Simulation summary

We ran r²SCAN+SOC on Ir8Li3HgGe4 (I4/mmm) and found that its ΔEf is -0.09 eV per atom. When Cs2Hg2Br2I3Cl (Pm) (ε = +1.6% along [001], all other strain components zero) is calculated with SOGGA (remark: doubtful: the cell may not be fully relaxed), the effective mass of electrons is 0.49 m_0. When MnTe2 (manganese ditelluride) (Cmce) is calculated with rev-vdW-DF2, the electronic density of states near the Fermi level (within about 0.2 eV) is 0.731 states/eV per atom, the spin polarisation near the Fermi level is -18.13 % and the highest spin moment of any atom is 2.882 Bohr magnetons. When MnTe2 (pyrite, Pa-3) is measured, the ordered moment is 5 μB (for Mn). When C4H4GaI3N2 (P-1) (at 2 gigapascals) is calculated with DFT-LDA, the volume per atom is 16.0 Å³/atom. Experiment gives C4H4GaI3N2 (P-1) at ambient pressure a volume of 19.56 Å³/atom (123 K, diffraction). When YLuAl2O6 (P-3m1) (ε = +2% along [1-100], all other strain components zero) is calculated with TASK, the directional harmonic mean hole mass ⟨1/mh*⟩⁻¹ is 1.409 m_0. When kesterite-type Cu2HgSnSe4 is calculated with PBEsol+D3(BJ), the frequency of the lowest Γ-point optical mode (negative values denote imaginary frequencies) is 30.53 cm^-1. When Hg3STe2 (P1) is calculated with r²SCAN, the directional harmonic mean hole mass ⟨1/mh*⟩⁻¹ is 0.716 m_0. When FrRb2VTe4 (I-42m) (using the FrRb2TaTe4 cell parameters) is calculated with HSE, the calculated energy band gap is 1.58 eV. When SrLiSb (P63/mmc) is calculated with DFT-LDA, the bulk modulus B is 40 GPa. When Be4ZnSe5 (I-4m2) is calculated with r²SCAN, the ΔEf is -0.90 eV per atom. We ran TM on Cu2CdSiSe2Te2 (Fmm2) (-1.5% biaxial strain in the (100) plane) and found that its calculated smallest valence-to-conduction band gap at the same k-point is 0.441 eV. When In4GaP3As2 (Imm2) is calculated with HSE, the calculated energy band gap is 0.95 eV. We ran HSE06+D3(BJ) on UN2O4Br4 (P-1) and found that its calculated energy band gap is 2.44 eV. When Ru (ruthenium) is calculated with LAK, the volume per atom is 14.1 Å³/atom. Experimentally, it has a volume of 13.55 Å³/atom (diffraction). When HgMgSeTe (R3m) is calculated with PET-OMat-S (machine-learned potential), the volume per atom is 32.4 Å³/atom. We ran r²SCAN on MnTiVO4 (Cm) (remark: doubtful: the average over energy may be far from the value at the Fermi level itself, and can even change the other way) and found that its electronic density of states near the Fermi level (within about 0.2 eV) is 0.179 states/eV per atom. When Si2Te3 (P-31m) (+2.25% shear strain between [1-100] and [11-20]) is calculated with r²SCAN+rVV10, the electronic density of states near the Fermi level (within about 0.2 eV) is 0.348 states/eV per atom, the strain energy is 1.242 meV atom⁻¹ and the shear component of the stress tensor is 0.610 GPa. We ran GFN1-xTB (tight binding) on Ga3AlNAs3 (P3m1) and found that its volume per atom is 20.6 Å³/atom. When AgLiMnAsTe4 (I-4) is calculated with LAK, the total magnetic moment per atom is 0.50 μ_B/atom. When MgCo6GaC2 (Fm-3m) (+3% uniaxial strain along [111]) is calculated with r²SCAN, the total magnetic moment per atom is 0.53 μ_B/atom. We ran MACE-MPA-0 (machine-learned potential) on Ta12Os3Ir (I4/mmm) and found that its bulk modulus B is 289 GPa. We ran DFT-LDA on CuH4WNTe4 (I-4) and found that its directional harmonic mean hole mass ⟨1/mh*⟩⁻¹ is 0.658 m_0. When Au2CuSn4 (C2/m) (+4.5% (010) biaxial strain) is calculated with r²SCAN (remark: doubtful), the strain energy is 23.88 meV atom⁻¹. We ran PET-MAD-S 1.6+D3(BJ) (machine-learned potential) on MgHg2ZnTe4 (R3m) (R3m chemical order, 10% hetero-pairs) and found that its ΔE relative to the R3m ordered structure (40% unlike pairs) is 0.128 meV atom⁻¹.